{"compound": "AuCu2Li", "space_group": "I-4m2, No. 119", "system": "+2.4% biaxial strain in (110), no Poisson relaxation", "method": "DFT-PBEsol", "DOS near E_F (about ±0.2 eV) [states/eV per atom]": 0.270, "mean carrier speed at the Fermi energy [10⁵ m/s]": 9.651, "elastic strain energy [meV atom⁻¹]": 11.45, "average in-plane stress (σ_xx + σ_yy)/2 (tensile > 0) [GPa]": 5.556}
{"compound": "C54 TiGe2", "space_group": "Fddd, No. 70", "method": "r2SCAN+SOC", "volume per atom [Å^3/atom]": 16, "measured": "volume 15.97 Å³/atom (diffraction)"}
{"compound": "Na3Ag3As2", "space_group": "R-3m, No. 166", "method": "MACE-MPA-0 (machine-learned potential)", "elastic stiffness coefficient c44 [GPa]": 9.36, "ν (Hill average)": 0.356, "aggregate compressional wave velocity V_P [km/s]": 3.071, "polycrystalline shear wave velocity [km/s]": 1.452, "θ_D from the mean sound velocity [K]": 168.9}
{"compound": "TiW", "space_group": "Cmmm", "method": "DFT-r2SCAN", "calculated E_gap [eV]": 0.0}
{"compound": "pre-perovskite PbTiO3", "system": "external pressure of 5 GPa", "method": "DFT-PBEsol", "reciprocal of the direction-averaged inverse hole effective mass [m₀]": 1.101}
{"compound": "Co10FeCu", "space_group": "Cm", "method": "PET-OMat-S (machine-learned potential)", "E_f [eV per atom]": 0.0}
{"compound": "ErAlB2O6", "space_group": "R-3, No. 148", "method": "DFT-PBEsol", "elastic stiffness coefficient c44 [GPa]": 71.82, "largest on-site spin moment [μB]": 2.846, "ν (Hill average)": 0.296, "aggregate compressional wave velocity V_P [km/s]": 7.313, "polycrystalline shear wave velocity [km/s]": 3.935, "θ_D from the mean sound velocity [K]": 614.2}
{"compound": "Ir3CuAl4", "space_group": "Pmmm, No. 47", "method": "DFT-PBEsol", "DOS near E_F (about ±0.2 eV) [states/eV per atom]": 0.375}
{"compound": "MnFe2Pb3", "space_group": "Cmmm", "method": "DFT-r2SCAN", "DOS near E_F (about ±0.2 eV) [states/eV per atom]": 0.488, "spin polarisation of the electronic states near the Fermi level [%]": -12.73, "Hill-averaged shear modulus G_H [GPa]": 33.01, "E_VRH [GPa]": 84.55, "largest on-site spin moment [μB]": 3.778, "ν (Hill average)": 0.281}
{"compound": "ordered MoSe0.25Te1.75", "space_group": "P3m1, No. 156", "system": "-1.2% equibiaxial strain in (0001)", "method": "DFT (LDA)", "reciprocal of the direction-averaged inverse hole effective mass [m₀]": 2.398, "elastic strain energy [meV atom⁻¹]": 4.062, "average in-plane stress (σ_xx + σ_yy)/2 (tensile > 0) [GPa]": -2.216}
{"compound": "Y2CoPt", "space_group": "P4/mmm", "system": "on the lattice of Y2CoNi", "method": "DFT-HSE06", "bulk modulus B [GPa]": 98}
{"compound": "TiAg6Al6", "space_group": "Immm, No. 71", "system": "same cell size and shape as TiCu6Al6", "method": "DFT-r2SCAN", "mean nearest-neighbour (NN) spacing [Å]": 2.500, "Ag-site bond length averaged over the 10 nearest neighbours [Å]": 2.565}
{"compound": "NiPd2CuSn4", "space_group": "C2/m, No. 12", "method": "HISS", "DOS near E_F (about ±0.2 eV) [states/eV per atom]": 0.284}
{"compound": "Sb2GaP2As", "space_group": "Imm2", "method": "PET-OMat-S (machine-learned potential)", "E_f [eV per atom]": 0.2}
{"compound": "SnGe5Te6", "space_group": "P2/m, No. 10", "method": "PET-OMat-S (machine-learned potential)", "remark": "without LO-TO splitting", "highest optical phonon frequency at Γ [cm-1]": 150}
{"compound": "Ba3Sr3Ir3Al2Ga", "space_group": "Cm, No. 8", "system": "uniaxially strained by +0.8% along [010]", "method": "DFT (LDA)", "DOS near E_F (about ±0.4 eV) [states/eV per atom]": 0.833}